Within revTPSS, YbB6 [Pm-3m] is found to have a length of lattice vector a of 4.094 Å. In the lab, it shows a = 4.14 Å (cubic). Within LDA, AlB2-type YSi2 is found to have a length of lattice vector a of 4.034 Å and a unit cell dimension c of 3.861 Å. Experiment gives it a = 3.85, c = 4.14 Å (diffraction). Within OFR2, chalcopyrite SnZnAs2 [I-42d] is found to have a length of lattice vector a of 5.824 Å and a unit cell dimension c of 11.696 Å. In the lab, it shows a = 5.852 Å. Within revPBE, K2Si2O5 [Cc] (remark: it relaxed far from the starting structure) is found to have a length of lattice vector a of 17.059 Å, a unit-cell edge length b of 11.566 Å, a unit cell dimension c of 10.261 Å and an interaxial angle β of 116.67 °. B32 InLi was studied in RPBE, where its length of lattice vector a equals 7.000 Å. Experimentally, InLi (Fd-3m) has a = 6.792 Å (NaTl type, 300 K). Within r²SCAN-L, Cu2MgSiS4 [Pmn21] is found to have a length of lattice vector a of 7.530 Å, a unit-cell edge length b of 6.416 Å and a unit cell dimension c of 6.177 Å. Measurements on it find a = 7.563, b = 6.448, c = 6.179 Å (293 K, diffraction, on the paper's own axes). ZrRb2F6 [P-3m1] was studied in optB86b-vdW, where its length of lattice vector a equals 6.121 Å and its unit cell dimension c equals 4.775 Å. Measurements on ZrRb2F6 (P-3m1) find a = 6.16, c = 4.82 Å (diffraction). HgCl2 [Pnma] was studied in LDA, where its length of lattice vector a equals 12.305 Å, its unit-cell edge length b equals 5.724 Å and its unit cell dimension c equals 4.161 Å. Measurements on it find a = 12.735, b = 5.963, c = 4.325 Å (diffraction, on the paper's own axes).